Calculated properties

Q: What does GGA-PBEsol give for hexagonal InAlO₃ in P6₃/mmc (uniaxial [0001] strain of +1%)?
A: The static k value is 10.4.

Task: estimate the GGA-PBEsol result for rock-salt CsCl (+2% biaxial strain in (001), no Poisson relaxation).
Answer: static k value 6.7
Experimentally, unstrained CsCl (Pm-3m) has a static permittivity of 7.2 (table mostly at 300 K).

Task: estimate the GGA-PBEsol result for trigonal Al₂O₃ in P3₁21.
Answer: static k value 7.6
When Al2O3 (R-3c) is measured, the static permittivity is 9.4 (alumina substrate ceramic).

Q: What does GGA-PBE give for rhombohedral MgGeN₂ in R3̄m?
A: The static k value is 24.2.

Q: What does GGA-PBEsol give for trigonal ScCu₂GaO₄ in P3̄m1 (pressure: 6 GPa)?
A: The static k value is 11.5.

Task: estimate the GGA-PBEsol result for polar orthorhombic HfO₂ in Pca2₁ (+0.8% isotropic strain within the (010) plane).
Answer: static k value 22.1
In experiments on HfO2 (orthorhombic ferroelectric, Pca21), the static permittivity is 30 (approximate value, polycrystalline film).

Task: estimate the PBE+D3(BJ) result for monoclinic ZrCl₄ in P2/c (-3.6% isotropic strain within the (001) plane).
Answer: static k value 6.6

Q: What does GGA-PBEsol give for trigonal MgGeNP in P3m1 (uniaxial [112̄0] strain of -1%)?
A: The static k value is 11.2.

Q: What does r²SCAN give for trigonal Ga₂AlPAs₂ in P3m1 (-1.5% isotropic strain within the (112̄0) plane)?
A: The static k value is 11.5.

Task: estimate the GGA-PBEsol result for Al4PAs2Sb in Pmm2 (remark: doubtful).
Answer: static k value 12.1

Task: estimate the GGA-PBEsol result for trigonal GaYO₃ in P3m1.
Answer: static k value 15.2

Q: What does LDA give for zinc-blende AlP in F4̄3m?
A: The static k value is 10.5.
In the lab, AlP (F-43m) shows a static permittivity of 9.8 (compilation).

Task: estimate the GGA-PBEsol result for ideal beta-cristobalite GeO₂ in Fd3̄m (with the lattice vectors of TiO₂) (remark: doubtful).
Answer: static k value 6.5
When unstrained GeO2 (P42/mnm) is measured, the static permittivity is 14.5 (single crystal, in the basal plane, infrared reflectance).

Q: What does GGA-PBEsol give for orthorhombic Al₃PAs₂ in Imm2 (uniaxial [010] strain of +1%)?
A: The static k value is 11.2.

Task: estimate the GGA-PBE result for CaPdBr6 in R-3 (remark: doubtful).
Answer: static k value 11.1

Q: What does GGA-PBEsol give for monoclinic Ga₃AsP₂O₁₂ in C2 (+1.6% isotropic strain within the (100) plane)?
A: The static k value is 6.0.

Q: What does PBE+D3(BJ) give for 3R-MoSe₂ (-1% isotropic strain within the (0001) plane)?
A: The static k value is 14.9.
Experimentally, unstrained MoSe2 (P63/mmc) has a static permittivity of 20 (in the basal plane).

Q: What does GGA-PBE give for trigonal Zn₃S₂Se in P3m1 (+2.4% isotropic strain within the (112̄0) plane) (remark: doubtful)?
A: The static k value is 10.5.

Q: What does GGA-PBE give for Li3Sb in Fm-3m?
A: The static k value is 22.8.

Task: estimate the LDA result for monoclinic CuSbCl₄ in P2/m (remark: doubtful).
Answer: static k value 32.0

Task: estimate the GGA-PBEsol result for monoclinic In₂GaAlP₄ in Cm (-3% biaxial strain in (001), no Poisson relaxation).
Answer: static k value 12.1

Task: estimate the GGA-PBEsol result for monoclinic InAl₃N₄ in Cm.
Answer: static k value 9.6

Q: What does GGA-PBEsol give for rock-salt SrSe (uniaxial [001] strain of -1.2%)?
A: The static k value is 11.3.
Experiment gives unstrained SrSe (Fm-3m) a static permittivity of 8.5.

Task: estimate the GGA-PBEsol result for monoclinic Y₂HfGeO₇ in Cm (uniaxial [010] strain of -0.8%).
Answer: static k value 10.1

Task: estimate the GGA-PBE result for tetragonal Ga₂Al₃P₅ in I4̄m2.
Answer: static k value 11.4

Q: What does GGA-PBEsol give for orthorhombic HGaO₂ in Pmn2₁ (with the lattice vectors of HInO₂)?
A: The static k value is 19.4.

Q: What does GGA-PBE give for trigonal Ga₅AlN₆ in P31m (+1.5% biaxial strain in (0001), no Poisson relaxation)?
A: The static k value is 11.0.

Task: estimate the GGA-PBE result for orthorhombic ZrSiO₄ in Cmmm (with the lattice vectors of GeSiO₄).
Answer: static k value 19.8
In experiments on unstrained ZrSiO4 (tetragonal, I41/amd), the static permittivity is 12.

Task: estimate the PW91 result for tetragonal ScAlN₂ in P4/mmm (remark: doubtful).
Answer: static k value 96.6

Task: estimate the LDA result for HP3-SiS₂ (-0.75% isotropic strain within the (001) plane).
Answer: static k value 8.2

Q: What does GGA-PBEsol give for orthorhombic AgBF₄ in Cmcm?
A: The static k value is 5.7.

Task: estimate the GGA-PBEsol result for hexagonal In₂GaAlO₆ in P6̄m2.
Answer: static k value 11.4